orthorhombic Au1 Cu1 Zr2 (Pmm2) was studied in vdW-DF-cx, where its calculated band gap equals 0.00 eV. rhombohedral ordered MgSe0.6Te0.4 (R3m) was studied in DFT-PBEsol, where its calculated band gap equals 1.59 eV. Measurements on unstrained PbCl2 (orthorhombic, Pnma) find a band gap of 4.88 eV (298 K). Within DFT-HSE06, monoclinic plumbous chloride (PbCl2) (P21/m) (+1% biaxial strain in the (100) plane) is found to have a calculated band gap of 4.37 eV. Within DFT-r2SCAN, orthorhombic ordered YHf0.5Ti1.5Ir2 (C222) (+1.6% uniaxial strain along [100]) is found to have a calculated band gap of 0.00 eV. CaN6 (Fddd) was studied in HSE12s, where its calculated band gap equals 4.87 eV. Within HSE06+D3(BJ), Hf2Sn3S10 (P-3m1) (+1.8% shear strain between [11-20] and [0001]) is found to have a calculated band gap of 1.94 eV. tetragonal ordered LaW2Si0.5Ge1.5C (I4mm) (-0.8% uniaxial strain along [110]) was studied in revTPSS, where its calculated band gap equals 0.00 eV. In the lab, unstrained Ag1 C1 N1 O1 (Cmcm) shows an optical gap of 4.0 eV (optical). orthorhombic Ag1 C1 N1 O1 (Cmcm) (+2% biaxial strain in the (100) plane) was studied in HSE06+D3 (remark: doubtful: it relaxed to a cell whose proportions differ from the given one's by over 8%), where its calculated band gap equals 3.43 eV.